First-principles data

Stillinger-Weber (force field) gives ordered Zn$_{0.8}$Hg$_{0.2}$S (I-4m2) a G$_{VRH}$ of 20.71 GPa, a VRH-averaged elastic modulus E of 56.88 GPa, an elastic tensor component C$_{11}$ of 104.0 GPa, an elastic tensor component C$_{12}$ of 55.28 GPa, an elastic tensor component C$_{13}$ of 62.92 GPa and an elastic tensor component C$_{33}$ of 102.2 GPa. DFT-PBEsol predicts that cubic GaN has an ε$_s$ of 11. In the lab, it shows a static permittivity of 9.4 (zincblende, 300 K). DFT-HSE06 gives GeSi$_2$ (I-4m2) ((001)-plane biaxial strain: -0.5%) a theoretical lowest direct bandgap of 1.230 eV. DFT-PBE predicts that RhCu (Cm) has a theoretical band-gap energy of 0.0 eV. PET-OMat-S (machine-learned potential) predicts that Cd$_5$S$_2$Se$_2$Te (I-4m2) (remark: without LO-TO splitting) has a highest phonon wavenumber at q = 0 (without LO–TO splitting) of 251 cm⁻¹. PET-OMAD-S (machine-learned potential) gives CuPt-ordered In$_{0.5}$Ga$_{0.5}$P (R3m) a V/N of 23 Å³ per atom. DFT-PBE predicts that ScGa$_2$AlO$_6$ (R3) has an average electron effective mass of 0.36 mₑ. DFT-PBEsol predicts that ordered Ga$_{0.5}$Al$_{0.5}$N (Cm) (+0.5% [010] uniaxial strain) has a V/N of 11 Å³ per atom. DFT-PBEsol predicts that LaTeCl (P4/nmm) (-2.4% [110] uniaxial strain) has an average electron effective mass of 0.39 mₑ. PET-OMAD-S (machine-learned potential) predicts that Nb (Im-3m) has a V/N of 18 Å³ per atom. In the lab, it shows a volume of 17.98 Å³/atom (diffraction). PET-OMat-S (machine-learned potential) gives BaCoSnTe$_4$ (I-4) a V/N of 36 Å³ per atom. PET-MAD-S 1.6 (machine-learned potential) predicts that WReO6 (P4/mmm) has a bulk modulus B of 240 GPa. DFT-r2SCAN predicts that TaWCo6 (Fm-3m) (remark: doubtful: the average over energy may be far from the value at the Fermi level itself, and can even change the other way) has a mean density of states in a window of roughly ±0.2 eV centred on E$_F$ of 0.855 states/eV per atom. MACE-MPA-0 (machine-learned potential) gives ScSnSe$_2$I (I-4m2) a V/N of 35 Å³ per atom. PET-OMat-S (machine-learned potential) gives Ga5C3N (P63mc) a bulk modulus B of 128 GPa. DFT (LDA) gives ordered PtGe$_{0.5}$Si$_{0.5}$ (P4/mmm) a mean density of states in a window of roughly ±0.2 eV centred on E$_F$ of 0.478 states/eV per atom and a ⟨v$_F$⟩ of 6.726 10⁵ m/s. PBE+D3(BJ) gives Mo4Se3Te5 (Pm) (+1% biaxial strain in the (001) plane) a lattice parameter along the a axis of 6.283 angstrom, a lattice parameter b of 3.408 angstrom, a cell parameter along the c axis of 12.98 angstrom, a ρ of 7.566 g/cm^3, an avg. NN distance r$_{NN}$ of 2.626 angstrom and a min. Te–1NN distance of 2.692 angstrom. DFT-PBE gives YNbO$_2$S$_2$ (P-4m2) (remark: without LO-TO splitting) a highest phonon wavenumber at q = 0 (without LO–TO splitting) of 433 cm⁻¹. DFT-PBE predicts that Zr$_2$CTl (P6$_3$/mmc) has a mean density of states in a window of roughly ±0.2 eV centred on E$_F$ of 0.307 states/eV per atom. PBE+D3(BJ) predicts that β-Si3N4 (P63/m) (+2.25% biaxial strain in the (11-20) plane, other dimensions held) has a hole effective mass (harmonic mean over directions) of 1.003 mₑ, a strain-induced change in total energy of 17.87 meV atom⁻¹ and a ⟨σ$_∥$⟩ (tension positive) of 11.64 GPa. WC gives HgZnS2 (P63mc) (+2.4% uniaxial strain along [11-20], other dimensions held) a lowest optical-branch frequency at the BZ center (negative for an imaginary mode) of 25.80 cm⁻¹. DFT-PBE predicts that PdBi (Fm-3m) has a theoretical band-gap energy of 0.0 eV. Experimentally, PdBi (orthorhombic, Cmc21) has a band gap of 0 eV (a metal, no gap). MACE-MPA-0 (machine-learned potential) gives CuCl$_2$ (P4/mmm) (remark: doubtful: it includes the strain energy of another functional's geometry) a ΔE$_f$ of -0.5 eV atom⁻¹. Measurements on CuCl2 (C2/m) find a formation enthalpy of -220.1 kJ/mol (298 K). DFT-PBEsol gives ordered Zr$_{0.5}$Ti$_{0.5}$N (P4/mmm) (1.5 GPa) a V/N of 11 Å³ per atom. DFT (LDA) gives SnSiMoO$_6$ (R3) (remark: doubtful: it includes the strain energy of another functional's geometry) a ΔE$_f$ of -2.2 eV atom⁻¹. DFT-PBEsol predicts that Mg$_2$LuB$_6$ (Cmmm) has a ρ of 5.331 g/cm^3, an avg. NN distance r$_{NN}$ of 2.023 angstrom, a lattice parameter along the a axis of 3.126 angstrom, a lattice parameter b of 16.07 angstrom, a cell parameter along the c axis of 3.576 angstrom and a mean distance d$_{avg}$ of the 12 nearest atoms from the Lu site of 2.549 angstrom. r2SCAN+D3(BJ) predicts that beta-CuBr (P6$_3$mc) has a V/N of 22 Å³ per atom. Experiment gives it a volume of 23.77 Å³/atom (diffraction). SevenNet-l3i5 (machine-learned potential) gives BiRuTi$_2$O$_6$ (R3) a lowest optical-branch frequency at the BZ center (negative for an imaginary mode) of 57.38 cm⁻¹. DFT-PBEsol predicts that Ru2GeSi (P21) (+0.8% uniaxial strain along [001]) has a first-shell Ru bond distance (max.) of 2.950 angstrom and an average strain perpendicular to the loading direction of -0.287 %. GW (G0W0@PBE) gives CaO (3 GPa) a theoretical band-gap energy of 5.9 eV. Experimentally, CaO (Fm-3m) at ambient pressure has a band gap of 7.0 eV. HSE03 gives LaLuO$_3$ (P3m1) (+3% equibiaxial strain in (0001), other strain components zero) a theoretical band-gap energy of 5.1 eV. Experiment gives unstrained LaLuO3 (perovskite, Pnma) an optical gap of 5.6 eV. vdW-DF gives Hf$_2$ZrGe$_2$O$_{10}$ (R3m) (remark: doubtful: it includes the strain energy of another functional's geometry) a ΔE$_f$ of -2.5 eV atom⁻¹.